orthorhombic TaNbCN [#25] by PET-OMat-S (machine-learned potential) -> bulk modulus 302 GPa
orthorhombic ordered Mg₀.₂₅Cd₀.₅Zn₀.₂₅Se [#38] by DFT-PBEsol -> bulk modulus 54 GPa
hexagonal tantalum nitride (TaN) [#187], lattice parameters set to WN values by DFT-PBEsol -> bulk modulus 454 GPa; vs measured: TaN (P-6m2): bulk modulus = 369 GPa (powder, synchrotron XRD in a diamond anvil cell to 41 GPa)
tetragonal cesium silver selenide (CsAg₄Se₃) [#123] by PET-OMAD-S (machine-learned potential) -> bulk modulus 34 GPa
Ni [Fm-3m] by AM05 -> bulk modulus 235 GPa; vs measured: bulk modulus = 176 GPa (fcc, commercial purity)
trigonal Hg₂AsBr [#156] by PET-MAD-S 1.6 (machine-learned potential) -> bulk modulus 32 GPa
cubic GdAuSn intermetallic [#216], lattice parameters set to ScAuSn values by MACE-MPA-0 (machine-learned potential) -> bulk modulus 147 GPa
trigonal ordered AlAs₀.₅Sb₀.₅ [#156] by WC -> bulk modulus 60 GPa
rhombohedral cesium lithium lutetium chloride (Cs₂LiLuCl₆) [#166] by SevenNet-l3i5 (machine-learned potential) -> bulk modulus 17 GPa
zinc blende Si₀.₅Ge₀.₅ [#216] by optB88-vdW -> bulk modulus 71 GPa
hexagonal scandium nitride (ScN) [#194], initial space group P3̄m1 by DFT-PBE -> bulk modulus 188 GPa; vs measured: ScN (Fm-3m): bulk modulus = 221 GPa (powder, synchrotron XRD in a diamond anvil cell to 53.9 GPa)
BaSrPI [R3m] by PET-OMAD-S (machine-learned potential) -> bulk modulus 27 GPa
cubic perovskite GeTiO₃ by DFT-PBE -> bulk modulus 180 GPa
C15 LaPt₂ by DFT-PBE -> bulk modulus 154 GPa
trigonal tungsten sulfide (WS₂) [#164] by GFN1-xTB (tight binding) -> bulk modulus 62 GPa; vs measured: WS2 (P63/mmc): bulk modulus = 61 GPa
Cd3Zn3S5Se [P3m1] by Stillinger-Weber (force field) -> bulk modulus 74 GPa
CaY2Ge2 [P4/mbm] by PET-OMat-S (machine-learned potential) -> bulk modulus 62 GPa
monoclinic ordered In₀.₂₅Ga₀.₅Al₀.₂₅Sb [#8] by PET-MAD-S 1.6 (machine-learned potential) -> bulk modulus 47 GPa
rhombohedral ordered Ge₀.₅Si₃Sn₀.₅C₃ [#160] by MACE-MPA-0 (machine-learned potential) -> bulk modulus 158 GPa
trigonal lead zinc nitride (PbZn₂N₂) [#164] by DFT-PBEsol -> bulk modulus 122 GPa
cubic Ag₄OS [#215] by MACE-MPA-0 (machine-learned potential) -> bulk modulus 54 GPa
monoclinic B₃AlP₂As₂ [#8] by PET-OMat-S (machine-learned potential) -> bulk modulus 114 GPa
cubic calcium ruthenium hydride (Ca₂RuH₆) [#225] by MACE-MPA-0 (machine-learned potential) -> bulk modulus 54 GPa
monoclinic nickel platinum silicide (NiPt₃Si₄) [#6] by MACE-MPA-0 (machine-learned potential) -> bulk modulus 179 GPa